Simulation summary

NbRh (P4/mmm) was studied in r2SCAN meta-GGA, where its electronic density of states near the Fermi level (within about 0.4 eV) equals 0.812 states/eV per atom.
The (11-20) facet of Hg3S2Se (P3m1) (8.4 Å thick layer) was studied in DFT-LDA (remark: doubtful: the cells may differ in a second way, such as a distortion that only some of them made, so their differences needn't come from the stated change), where its theoretical Eg^dir equals 0.625 eV.
CuCNS (Cmc21) was studied in r2SCAN meta-GGA, where its volume per atom equals 17 Å3/atom. When CuCNS (Pbca) is measured, the volume is 16.53 Å³/atom (diffraction).
WMo2VS8 (P-6m2) was studied in rVV10, where its electronic density of states near the Fermi level (within about 0.4 eV) equals 0.149 states/eV per atom, its spin polarization P close to the Fermi level equals -32.65 % and its largest local magnetic moment (spin contribution) equals 0.765 μ_B.
Within SevenNet-l3i5 (machine-learned potential), Rb2TiF5 (Immm) is found to have a formation energy from the elements of -3.2 eV atom⁻¹.
The (10-10) facet of BaCa3Pd (P6_3/mmc) (21.1 Å thick layer) was studied in r2SCAN+SOC (remark: doubtful), where its electronic density of states near the Fermi level (within about 0.2 eV) equals 0.909 states/eV per atom.
V4C2Si (Cmcm) was studied in SG4, where its electronic density of states near the Fermi level (within about 0.4 eV) equals 0.603 states/eV per atom.
Within DFT-LDA, BiAsS3 (Pnma) (remark: doubtful) is found to have a hole conductivity effective mass (directional harmonic mean) of 0.399 m_0.